{"compound": "In3Ga2AsSb4", "space_group": "R3m", "system": "+0.5% isotropic strain within the (0001) plane", "method": "r2SCAN meta-GGA", "a-axis lattice constant [angstrom]": 4.477, "c [angstrom]": 54.53, "calculated density [g/cm^3]": 5.505, "average nearest-neighbor distance ⟨d_NN⟩ [angstrom]": 2.674, "shortest As–X distance (X in the first shell) [angstrom]": 2.464, "maximum distance from As to its first-shell neighbors [angstrom]": 2.709}
{"compound": "Sn3PbO8", "space_group": "Pm", "system": "+2% biaxial strain in (001), no Poisson relaxation", "method": "r2SCAN meta-GGA", "median optical excitation energy [eV]": 6.734, "energy relative to the unstrained structure [meV atom⁻¹]": 8.923, "average in-plane stress (σ_xx + σ_yy)/2 (tensile > 0) [GPa]": 6.098}
{"compound": "IrPt5", "space_group": "C2/m", "system": "at 16 GPa", "method": "r2SCAN+rVV10", "N(E) within ~0.2 eV of E_F [states/eV per atom]": 1.386}
{"compound": "AgCdGaTe2Se", "space_group": "Cc", "system": "-3% isotropic strain within the (100) plane", "method": "r2SCAN meta-GGA", "average volume per atom [Å³/atom]": 29.1}
{"compound": "TaRu2Al2Ge", "space_group": "I4/mmm", "method": "PET-OMat-S (machine-learned potential)", "heat of formation [eV per atom]": -0.43}
{"compound": "WTi3O8", "space_group": "Immm", "method": "PET-OMat-S (machine-learned potential)", "average volume per atom [Å³/atom]": 11.1}
{"compound": "MgCd2Sc6Pb3", "space_group": "C2/m", "method": "r2SCAN meta-GGA", "incompressibility [GPa]": 67}
{"compound": "LiNbO3-type MgTiO3", "space_group": "R3c", "system": "+2.25% uniaxial strain along [1-100]", "method": "SevenNet-0 (machine-learned potential)", "average volume per atom [Å³/atom]": 10.6, "experiment": "unstrained MgTiO3 (R-3): volume 10.26 Å³/atom (diffraction)"}
{"compound": "Co8Ga", "space_group": "I4/mmm", "method": "DFT (PBEsol)", "heat of formation [eV per atom]": -0.06}
{"compound": "PrSCl", "space_group": "P4/nmm", "system": "applied [110]–[001] shear of +3.6%", "method": "MACE-MPA-0+D3(BJ) (machine-learned potential)", "energy relative to the unstrained structure [meV atom⁻¹]": 3.054, "shear stress σ_s [GPa]": 1.200}
{"compound": "Ag2HgSiSeTe3", "space_group": "Cm", "method": "HSE06 hybrid DFT", "heat of formation [eV per atom]": -0.24}
{"compound": "CS2", "space_group": "Cmce", "system": "-1.6% isotropic strain within the (001) plane", "method": "HSE06+D3", "remark": "doubtful: two programs disagree under rVV10", "c [angstrom]": 9.856, "experiment": "CS2 (Cmce): a = 6.344, b = 5.524, c = 8.997 Å (single crystal, 143 K, single-crystal X-ray diffraction, on the paper's own axes)"}
{"compound": "MgSn4Se5", "space_group": "I4/m", "method": "SOGGA", "average volume per atom [Å³/atom]": 25.1}
{"compound": "Ag5Al4", "space_group": "I4/mmm", "method": "DFT (PBEsol)", "N(E) within ~0.2 eV of E_F [states/eV per atom]": 0.351, "energy relative to the P-1 phase [meV atom⁻¹]": 29.20}
{"compound": "Ba4AgAu2Bi", "space_group": "R-3m", "system": "in the Ca4AgAu2Bi lattice", "method": "HSE06 hybrid DFT", "N(E) within ~0.2 eV of E_F [states/eV per atom]": 0.402}
{"compound": "K2VBr6", "space_group": "Fm-3m", "system": "non-spin-polarized", "method": "DFT (PBEsol)", "a-axis lattice constant [angstrom]": 10.14, "calculated density [g/cm^3]": 3.873, "average nearest-neighbor distance ⟨d_NN⟩ [angstrom]": 2.711}
{"compound": "Sc3PtMn2", "space_group": "P4/mmm", "method": "r2SCAN meta-GGA", "elastic constant C13 [GPa]": 59.08, "elastic constant C33 [GPa]": 106.5, "elastic constant C44 [GPa]": 48.76, "highest spin magnetic moment among all atomic sites [μB]": 3.923, "ν (Hill average)": 0.290, "aggregate compressional wave velocity V_P [km s⁻¹]": 4.503}
{"compound": "ZrPdAuPb", "space_group": "F-43m", "method": "r2SCAN meta-GGA", "calculated density [g/cm^3]": 12.62, "average nearest-neighbor distance ⟨d_NN⟩ [angstrom]": 2.952, "a-axis lattice constant [angstrom]": 6.817, "mean distance between the lead site and the 8 closest atoms [angstrom]": 2.952}
{"compound": "TiWAlC", "space_group": "P-3m1", "method": "r2SCAN meta-GGA", "average volume per atom [Å³/atom]": 13.4}
{"compound": "Co5Si3", "space_group": "Cmmm", "method": "optB88-vdW", "N(E) within ~0.2 eV of E_F [states/eV per atom]": 0.575, "spin polarization near the Fermi level [%]": 0.43, "highest spin magnetic moment among all atomic sites [μB]": 0.393}
{"compound": "AuBiTe", "space_group": "C2/c", "method": "HSE06 hybrid DFT", "heat of formation [eV per atom]": -0.14}
{"compound": "W3Si5C8", "space_group": "P3m1", "method": "DFT (PBEsol)", "heat of formation [eV per atom]": 0.19}
{"compound": "VMo2", "space_group": "P2_1/m", "method": "PET-OMat-S (machine-learned potential)", "elastic-constant Debye temperature T_D [K]": 414.3}
{"compound": "Sr4TiCoO8", "space_group": "Cmmm", "system": "external pressure of 4 GPa", "method": "r2SCAN meta-GGA", "highest spin magnetic moment among all atomic sites [μB]": 0.849}